Compound & Space group & System & Functional & Remark & Result & experiment \\
\hline
Na$_3$LaI$_3$Br$_3$ & P2$_1$/c, no. 14 & - & r2SCAN+rVV10 & - & cell volume per atom 32.7 Å³/atom & - \\
Bi$_8$Te$_3$ & R$\bar{3}$m, no. 166 & - & vdW-DF3-opt2 & - & D$_{calc}$ 8.84 g/cm^3; decomposition energy (negative if stable) 15 meV per atom; total DOS at the Fermi energy 0.05 per eV per atom & - \\
Ni$_5$Al$_4$Si$_6$ & I4/mmm, no. 139 & - & DFT-r2SCAN & metallic, and in good metals electrons carry most of the heat & average sound velocity v$_m$ 4.31 km/s; maximum speed of sound in any direction 7.51 km/s; minimum sound velocity over all directions 3.42 km/s; polycrystalline acoustic impedance 33.8 MRayl; minimum lattice thermal conductivity at 300 K (Cahill model) 1.19 W/(m K) & - \\
LaZn3 & Cmcm & - & DFT-PBE & - & shear modulus G 22.7 GPa; Young's modulus (Y) 60 GPa & - \\
Co$_3$Pt$_4$In & P4/mmm, no. 123 & - & DFT-r2SCAN & - & cell volume per atom 14.5 Å³/atom & - \\
SrTiN$_2$ & P4/nmm, no. 129 & - & DFT-PBE & - & formation enthalpy -1.36 eV atom⁻¹ & - \\
Sc$_3$B$_5$C & P$\bar{6}$2m, no. 189 & - & r2SCAN+rVV10 & - & magnetic moment 0.00 μB per atom & - \\
KHgBi & P4/nmm, no. 129 & - & r2SCAN+rVV10 & - & cell volume per atom 33.4 Å³/atom & - \\
Gd$_2$NiCu & Amm2, no. 38 & - & DFT-r2SCAN & - & cell volume per atom 21.2 Å³/atom & - \\
HgCl & Pna21 & - & r2SCAN+rVV10 & - & cell volume per atom 26.0 Å³/atom & HgCl (I4/mmm): volume 27.35 Å³/atom (diffraction) \\
NbBO$_4$ & I4$_1$/a, no. 88 & - & DFT-r2SCAN & - & B$_0$ 297 GPa & - \\
Cs$_2$TlCl$_3$ & P$\bar{3}$m1, no. 164 & - & DD-RSH-CAM with spin-orbit coupling & - & theoretical E$_g$ 5.88 eV & - \\
MnCoAs & P-62m & - & DFT-PBE & - & D$_{calc}$ 8.14 g/cm^3; decomposition energy (negative if stable) 14 meV per atom; cohesive energy 4.20 eV atom⁻¹; total DOS at the Fermi energy 0.49 per eV per atom & - \\
Li$_2$CrMoO$_4$ & Imma, no. 74 & - & r2SCAN+U & - & D$_{calc}$ 4.93 g/cm^3 & - \\
ScTaFe4 & F-43m & - & DFT-PBE & - & magnetic moment 1.02 μB per atom & - \\
KSr$_2$Mg$_2$P$_3$ & R$\bar{3}$m, no. 166 & - & r2SCAN+rVV10 & - & theoretical min. direct gap 1.46 eV & - \\
FeAlO$_2$(OH)$_2$ & Fdd2, no. 43 & - & r2SCAN+U & - & formation enthalpy -1.98 eV atom⁻¹ & - \\
CoSiSe & P2$_1$/c, no. 14 & - & DFT-HSE06 & - & theoretical E$_g$ 0.40 eV & - \\
Mn$_4$O$_3$(AsO$_4$)$_2$ & P$\bar{1}$, no. 2 & - & r2SCAN+U+rVV10 & - & cell volume per atom 11.2 Å³/atom & - \\
SrZnGe & P6$_3$/mmc, no. 194 & - & DFT-r2SCAN & - & cell volume per atom 24.6 Å³/atom & - \\
Cs$_2$LiBi & Cmcm, no. 63 & - & HSEsol & - & magnetic moment 0.00 μB per atom & - \\
Ba$_2$NiWO$_6$ & Fm$\bar{3}$m, no. 225 & - & r2SCAN+U & - & maximum atomic magnetic moment μ$_{max}$ 1.73 μB; spontaneous magnetization 0.00 T; energetic preference for ferromagnetism over the lowest-lying alternative ordering -8 meV per magnetic atom & ordered moment 2.3 μB (perovskite, for Ni, neutron diffraction) \\
CaLaTl & Pnma & no spin & DFT-r2SCAN & - & cell volume per atom 33.2 Å³/atom & - \\
CsFeGeO$_4$ & Cc, no. 9 & - & Slack's formula on r2SCAN's elastic constants & - & lattice thermal conductivity at 300 K from the Slack model 1.1 W/(m K) & - \\
Li$_2$FeCrS$_4$ & P2/m, no. 10 & - & DFT-r2SCAN & - & magnetic moment 0.00 μB per atom & - \\
KV2SiO6 & C2 & - & the learned potential PET-OMATPES, at its own relaxed structure and not DFT's & - & MLIP-relaxed volume 12.21 Å³/atom; ML-potential energy of formation for structures optimised with the same potential -2.657 eV atom⁻¹; MLIP energy above competing phases (MLIP-relaxed structures) 29 meV per atom & - \\
PbSbO2Cl & Cmcm & - & DFT-PBE & - & formation enthalpy -1.29 eV atom⁻¹ & - \\
NiCoO$_2$ & R$\bar{3}$m, no. 166 & - & DFT-r2SCAN & - & B$_0$ 208 GPa & - \\
RbMn$_2$(PO$_4$)$_2$ & P$\bar{1}$, no. 2 & - & DFT-r2SCAN & - & maximum atomic magnetic moment μ$_{max}$ 3.69 μB; spontaneous magnetization 0.00 T; energetic preference for ferromagnetism over the lowest-lying alternative ordering -80.2 meV per magnetic atom & - \\
Cs$_3$In$_2$Cl$_9$ & R$\bar{3}$c, no. 167 & - & r2SCAN+rVV10 & - & D$_{calc}$ 3.79 g/cm^3; decomposition energy (negative if stable) -42 meV per atom; cohesive energy 3.33 eV atom⁻¹ & - \\
La2TeI4 & P21/m & - & r2SCAN+D4 & - & magnetic moment 0.00 μB per atom & - \\
TiMoBr$_2$Cl$_4$ & C2/m, no. 12 & - & PBEsol+DMFT at 600 K, paramagnetic & - & largest single-axis instantaneous local moment from dynamical mean-field theory 3.03 μB; largest long-time local moment (z component, paramagnetic DMFT) 2.8 μB; paramagnetic bandgap E$_g$ calculated with DMFT 0.9 eV & - \\